First-principles data

## SnBrI<sub>3</sub> in P2<sub>1</sub>
PET-OMAD-S+D3(BJ) (machine-learned potential) results
remark: without LO-TO splitting
ω<sub>max</sub>(Γ): 253 cm^-1

## Cu<sub>2</sub>SiSe<sub>3</sub> in Imm2
HSE06 hybrid DFT results
remark: without LO-TO splitting
ω<sub>max</sub>(Γ): 453 cm^-1

## AgPt<sub>4</sub> in I4/m, on the lattice of Pt4Cu
HSE06 hybrid DFT results
remark: without LO-TO splitting
ω<sub>max</sub>(Γ): 223 cm^-1

## MoHfS<sub>2</sub>Te<sub>2</sub> in P-3m1
rVV10 results
remark: without LO-TO splitting
ω<sub>max</sub>(Γ): 279 cm^-1

## c-BP, -3% biaxial strain in the (110) plane
r2SCAN meta-GGA results
remark: without LO-TO splitting
ω<sub>max</sub>(Γ): 884 cm^-1
observed: unstrained BP (zinc blende, F-43m): highest zone-centre phonon 794 cm⁻¹ (300 K, Raman scattering)

## Al<sub>2</sub>NiCo<sub>2</sub> in R3m
HSE06 hybrid DFT results
remark: doubtful; without LO-TO splitting
ω<sub>max</sub>(Γ): 343 cm^-1

## bixbyite In<sub>2</sub>O<sub>3</sub>
DFT (PBEsol) results
remark: without LO-TO splitting
ω<sub>max</sub>(Γ): 598 cm^-1
observed: highest zone-centre phonon 628 cm⁻¹ (cubic bixbyite, powder, 300 K, Raman scattering)

## CuRh<sub>2</sub>Ge in P4/mmm
DFT (PBEsol) results
remark: without LO-TO splitting
ω<sub>max</sub>(Γ): 269 cm^-1

## In2Ga4AlP7 in Imm2, -2% uniaxial strain along [100]
r2SCAN meta-GGA results
remark: without LO-TO splitting
ω<sub>max</sub>(Γ): 460 cm^-1

## Ag<sub>2</sub>SeI<sub>4</sub> in I4/m
optB88-vdW results
remark: without LO-TO splitting
ω<sub>max</sub>(Γ): 136 cm^-1

## AgCuCdSiS4 in I-4
MACE-MPA-0 (machine-learned potential) results
remark: without LO-TO splitting
ω<sub>max</sub>(Γ): 459 cm^-1

## ZrSc<sub>2</sub>MgO<sub>6</sub> in R3
SevenNet-0 (machine-learned potential) results
remark: without LO-TO splitting
ω<sub>max</sub>(Γ): 635 cm^-1

## RbIO<sub>3</sub> in R3m
HSE06 hybrid DFT results
remark: without LO-TO splitting
ω<sub>max</sub>(Γ): 793 cm^-1

## beta-PbO<sub>2</sub> in P4<sub>2</sub>/mnm, -2.4% biaxial strain in the (100) plane
vdW-DF3-opt1 results
remark: without LO-TO splitting
ω<sub>max</sub>(Γ): 606 cm^-1
observed: unstrained PbO2 (P42/mnm): highest zone-centre phonon 653 cm⁻¹ (Raman)

## GaZn<sub>2</sub>CaSi in I4mm, on the lattice of SrZn2GaSi
PET-OMat-S (machine-learned potential) results
remark: without LO-TO splitting
ω<sub>max</sub>(Γ): 301 cm^-1

## NbTaIn<sub>2</sub>O<sub>8</sub> in P2
r2SCAN+D3(BJ) results
remark: without LO-TO splitting
ω<sub>max</sub>(Γ): 821 cm^-1

## CdRu<sub>2</sub>Y<sub>3</sub> in P4/mmm
DFT (PBEsol) results
remark: without LO-TO splitting
ω<sub>max</sub>(Γ): 211 cm^-1

## ScPd2Cu in I4/mmm
HSE06 hybrid DFT results
remark: without LO-TO splitting
ω<sub>max</sub>(Γ): 222 cm^-1

## OsThH<sub>6</sub> in R-3m, at 2 GPa
SevenNet-l3i5 (machine-learned potential) results
remark: without LO-TO splitting
ω<sub>max</sub>(Γ): 2196 cm^-1

## AlCu<sub>4</sub>Ti in Cmmm
HSE06 hybrid DFT results
remark: without LO-TO splitting
ω<sub>max</sub>(Γ): 306 cm^-1

## Sr<sub>5</sub>BaSSe<sub>3</sub>Te<sub>2</sub> in Cm
HSE06 hybrid DFT results
remark: without LO-TO splitting
ω<sub>max</sub>(Γ): 191 cm^-1

## Pd<sub>2</sub>HfSr in P4/mmm
r2SCAN meta-GGA results
remark: without LO-TO splitting
ω<sub>max</sub>(Γ): 161 cm^-1

## TiLa<sub>2</sub>MgO<sub>6</sub> in R-3
MACE-MPA-0 (machine-learned potential) results
remark: without LO-TO splitting
ω<sub>max</sub>(Γ): 696 cm^-1
observed: TiLa2MgO6 (P21/c): highest zone-centre phonon 722.2 cm⁻¹ (powder, Raman)

## PbGaIO<sub>6</sub> in P312, +1% biaxial strain in the (0001) plane, other dimensions held
DFT (PBEsol) results
remark: without LO-TO splitting
ω<sub>max</sub>(Γ): 656 cm^-1

## BiAgLi<sub>2</sub>Br<sub>6</sub> in R3, on the lattice of Li2AgBiCl6
DFT (PBEsol) results
remark: without LO-TO splitting
ω<sub>max</sub>(Γ): 340 cm^-1

## TaLaBa<sub>2</sub>O<sub>6</sub> in C2/m, at 2.5 GPa
HSE06 hybrid DFT results
remark: without LO-TO splitting
ω<sub>max</sub>(Γ): 808 cm^-1

## wurtzite BN
non-SCC DFTB (tight binding) results
remark: without LO-TO splitting
ω<sub>max</sub>(Γ): 962 cm^-1
observed: BN (hexagonal, AA' stacking, P63/mmc): highest zone-centre phonon 1366 cm⁻¹ (Raman spectroscopy)

## Sn<sub>3</sub>WS<sub>6</sub>Te<sub>2</sub> in P3m1
r2SCAN+rVV10 results
remark: without LO-TO splitting
ω<sub>max</sub>(Γ): 372 cm^-1

## AuPtTi in P4/nmm
HSE06 hybrid DFT results
remark: without LO-TO splitting
ω<sub>max</sub>(Γ): 270 cm^-1

## Mg2CoAg in P4/mmm
DFT-LDA results
remark: without LO-TO splitting
ω<sub>max</sub>(Γ): 322 cm^-1

## In3GaP2As2 in Amm2, +1.12% shear strain between [100] and [010]
HSE06 hybrid DFT results
remark: doubtful: the differences between the cells may be largely numerical noise or rounding; without LO-TO splitting
ω<sub>max</sub>(Γ): 332 cm^-1

## Ba3Ca in Cmmm
DFT (PBEsol) results
remark: without LO-TO splitting
ω<sub>max</sub>(Γ): 117 cm^-1